Simulation summary

Q: What does optB88-vdW give for AlGaN2 [P3m1]?
A: The theoretical smallest direct gap is 2.662 eV.

Task: estimate the PBEsol result for TiSb2 [I4/mcm] (+0.5% biaxial strain in the (001) plane).
Answer: theoretical energy band gap 0.00 eV

Q: What does r2SCAN give for TiNiSb [F-43m]?
A: The V/N is 17.2 Å^3/atom.
In experiments on TiNiSb (F-43m), the volume is 16.92 Å³/atom (diffraction).

Task: estimate the r2SCAN result for TiWN [Pmn21] (at the lattice parameters of ZrTiN).
Answer: density of states N(E) averaged over approximately EF ± 0.2 eV 0.638 states/eV per atom, isotropically averaged Drude plasma energy 3.567 eV and ρ × λ (directional average) 14.25 10⁻¹⁶ Ω m²

Q: What does PET-OMAD-S (machine-learned potential) give for SiC [P3m1] (remark: without LO-TO splitting)?
A: The maximum zone-center phonon frequency (no LO-TO splitting) is 956 cm^-1.
Experimentally, SiC (3-layer polytype, F-43m) has a highest zone-centre phonon of 795 cm⁻¹ (Raman).

Q: What does PBEsol+D3(BJ) give for InNaO2 [R-3m] (+1% [0001] uniaxial strain)?
A: The electron band mass is 0.27 m_0.

Task: estimate the r2SCAN result for Mg2Si [Fm-3m].
Answer: V/N 21.1 Å^3/atom
When it is measured, the volume is 21.34 Å³/atom (diffraction).

Task: estimate the mBJ result for zinc-blende SiGe [F-43m] (at 0.5 GPa).
Answer: theoretical energy band gap 1.17 eV
As measured, Si0.5Ge0.5 (alloy, amorphous) has an optical gap of 1.43 eV (film, hydrogenated a-Si,Ge:H, about 50 at.% Ge, magnetron sputtered, Tauc plot).